Computed values

| Crystal | Space group | Theory | Result | lab value |
|---|---|---|---|---|
| orthorhombic Li2NaCl3 | Cmc2_1, #36 | r²SCAN | calculated Eg^dir 5.97 eV | - |
| Ba3Lu2O5Cl2 | I4/mmm | PBE | calculated Eg^dir 3.61 eV | - |
| BiNbO4 | Pnna | HSE06 | calculated Eg^dir 4.42 eV | BiNbO4 (P-1): band gap 3.36 eV (powder, diffuse reflectance) |
| orthorhombic GaHg2TlSe4 | I222, #23 | HSE06 | calculated Eg^dir 2.42 eV | - |
| Fr2AgTaS4 | Fddd | HSEsol | calculated Eg^dir 3.60 eV; calculated band gap with SOC 3.41 eV; theoretical density 5.39 g/cm^3; E_compound − E_competing phases -48 meV atom⁻¹ | - |
| rhombohedral AlCoH6 | R-3, #148 | HSE06 | calculated Eg^dir 3.74 eV | - |
| PbSnTe2 | R3m | HSE06 | calculated Eg^dir 0.83 eV | - |
| tetragonal TcRb2OBr4 | P4/mmm, #123 | r2SCAN+rVV10 | calculated Eg^dir 0.87 eV | - |